Simulation summary

DD-r2SCANH with spin-orbit coupling predicts that ordered Hg$_{0.5}$Cd$_{0.5}$O (R$\bar{3}$m) has a calculated bandgap of 2.65 eV. HSE06 gives KSnSb (P6$_3$mc) a V/N of 37.2 A^3/atom. In experiments on it, the volume is 35.89 Å³/atom (diffraction).